α-TeO2 [P41212] was studied in r2SCAN meta-GGA, where its band gap's slope at 300 K equals -0.84 meV/K, its band gap's zero point shift equals -420 meV, its band gap's shift at 300 K equals -578 meV, its band gap's change from 0 to 300 K equals -158 meV and its mean electronic permittivity equals 5.00. In experiments on it, the electronic permittivity is 5.38 (alpha, tetragonal paratellurite, single crystal, along c, 300 K, FT-IR reflectance).
cubic BaSnO3 [Pm-3m] was studied in r2SCAN meta-GGA, where its band gap's slope at 300 K (by vibrations at a fixed lattice) equals -0.17 meV/K, its band gap's zero point shift (by vibrations at a fixed lattice) equals -255 meV and its band gap's shift at 300 K (by vibrations at a fixed lattice) equals -270 meV.